At the PBEsol+U level, pyrite FeS2 (space group Pa-3) (at 5 GPa) shows a mean atomic volume of 12.6 Å³ per atom. In experiments on FeS2 (Pa-3) at ambient pressure, the volume is 13.25 Å³/atom (295 K, diffraction).
According to PET-MAD-S 1.6 (machine-learned potential), AlVO4 (space group Fd-3m) has a mean atomic volume of 10.9 Å³ per atom.